DFT results

We ran r²SCAN+rVV10 on VMoN2 (space group P-3m1) and found that its density of states within about 0.4 eV of the Fermi energy is 0.437 states/eV per atom.
When Ni on the Co site (14-fold site) in Fe3Co2Pt (space group P2/m) (12.5% Ni-doped) is calculated with PBE (remark: doubtful: the cells may differ in a second way, such as a distortion that only some of them made, so their differences needn't come from the stated change), the density of states within about 0.4 eV of the Fermi energy is 0.796 states/eV per atom, the spin polarisation of the electronic states near the Fermi level is -54.68 %, the M_tot per cell is 47.6 Bohr magnetons and the maximum local spin moment is 2.891 Bohr magnetons.
We ran HSE06@PBE on the (11-20) surface of CdZnSeTe (space group R3m) (8.6 Å film) and found that its theoretical minimum direct energy gap is 2.244 eV.
We ran PBEsol on the (001) surface of Ni3Ga4 (space group C2/m) (9.1 Å film) and found that its mean NN distance is 2.372 Å, its film thickness (nucleus to nucleus) is 7.404 Å and its minimum nearest-neighbour distance is 2.339 Å.
When ordered Zr0.5Ti0.5WN(010) (space group Amm2) (d_slab = 7.0 Å) is calculated with PET-MAD-S 1.6 (machine-learned potential) (remark: doubtful: the cell's symmetry or starting geometry may have kept it from a lower structure), the γ_surf is 2.7 J/m^2.
We ran PBEsol on the (0001) surface of AuCu3O2 (space group R-3m) (5.8 Å film) and found that its mean NN distance is 1.900 Å, its film thickness (nucleus to nucleus) is 4.603 Å and its minimum nearest-neighbour distance is 1.800 Å.
When a two-dimensional structure of ordered Sn0.5Ge0.5Se (space group P21/m) (layer count 2) is calculated with PBE0@PBE, the theoretical minimum direct energy gap is 1.970 eV.
We ran LDA on a two-dimensional structure of YCl3 (yttrium chloride) (space group C2/m) (1-layer slab) and found that its electron effective mass m* is 1.99 m0.
When Sc3Cu2Ru (space group P-3m1) is calculated with PBE, the density of states within about 0.4 eV of the Fermi energy is 0.709 states/eV per atom, the G_Hill is 43.89 GPa, the isotropic Young's modulus in the Voigt–Reuss–Hill (VRH) scheme is 115.5 GPa, the maximum zone-centre vibrational frequency of the computational cell is 230.1 cm-1, the Drude plasma energy ħω_p averaged over directions is 4.796 eV and the free-carrier plasma energy in the ab plane is 4.704 eV.
When Cu on the Zn site (site 2 of 5) in HgZn5SeTe5 (space group P3m1) (on 1 of 15 sublattice sites) is calculated with PBEsol, the substitutional energy is 1.0 eV.
We ran PBEsol on Ge substituting for Al in InAlO3 (space group R3c) (1 in 8) and found that its unit cell dimension a is 5.181 Å, its c-axis length is 13.34 Å, its ⟨d⟩ from the doped site to its 6 NNs is 1.931 Å and its change in average atomic volume is 1.177 %.
We ran LDA on Ge on the Al site in InGaAlAs3 (space group Pmm2) (on 1 of 4 sublattice sites) and found that its theoretical HOMO-LUMO energy gap ΔEHL is 0.000 eV.
We ran PBEsol on ordered Zn0.25Cd0.75 (space group Immm) and found that its density of states within about 0.4 eV of the Fermi energy is 0.268 states/eV per atom, its Drude plasma energy ħω_p averaged over directions is 7.638 eV and its direction-averaged ρλ is 11.38 10⁻¹⁶ Ω m².
When MnRh (space group Pm-3m) is calculated with PBEsol, the cell volume per atom is 13 Å³/atom. In the lab, it shows a volume of 14.10 Å³/atom (diffraction).
When Ti4MoWNi2Si8 (space group Cm) is calculated with RPBE (remark: doubtful: it includes the strain energy of another functional's geometry), the enthalpy of mixing ΔH_mix from the Pm end members Ti2MoNiSi4 and Ti2WNiSi4 is -0.299 meV per atom.
When B substituting for C (site 5 of 5) in Sn6C5Ge (space group P3m1) (1 in 15) is calculated with r2SCAN (remark: doubtful: it includes the strain energy of another functional's geometry), the substitutional energy is -1.1 eV.
When Ga3PAsSb (space group Imm2) is calculated with PET-OMAD-S (machine-learned potential) (remark: without LO-TO splitting), the highest Γ-point phonon frequency is 326 cm-1.
When P substituting for C in Ti2CN (space group R-3m) (1 in 7) is calculated with LDA, the substitutional energy is 1.6 eV.
When zinc-blende cadmium oxide is calculated with SevenNet-l3i5 (machine-learned potential), the longitudinal acoustic velocity (polycrystalline average) is 4.509 km/s, the shear sound speed (polycrystalline) is 1.785 km/s and the θD from elastic constants is 233.6 K. Measurements on CdO (NaCl structure, Fm-3m) find a Debye temperature of 255 K (diffraction, neutral-atom scattering factors, X-ray Debye-Waller factors).
When a neutral Sb-on-Ta antisite in ordered Ta0.25Nb0.75Sb (space group Pmm2) (relative to the pure elements, supercell of 32 atoms) is calculated with MACE-MPA-0 (machine-learned potential), the defect formation enthalpy ΔHf is 1.6 eV.
When a two-dimensional structure of Bi3SbTe6 (space group Cm) (layer count 2) is calculated with rev-vdW-DF2, the cleavage energy Ecl is 0.4 J/m^2.
When ordered CdS0.25Se0.75 (space group Pm) is calculated with LDA, the theoretical widest gap in the density of states around EF is 0.488 eV and the theoretical HOMO-LUMO energy gap ΔEHL is 0.488 eV.
We ran PBE on FeCo2Pt (space group Pmmm) and found that its magnetization M is 1.6 μ_B/atom.
When the (11-20) surface of GaAlP2 (space group P3m1) (3.9 Å film) is calculated with PBEsol, the E_vac − E_CBM is 3.7 eV.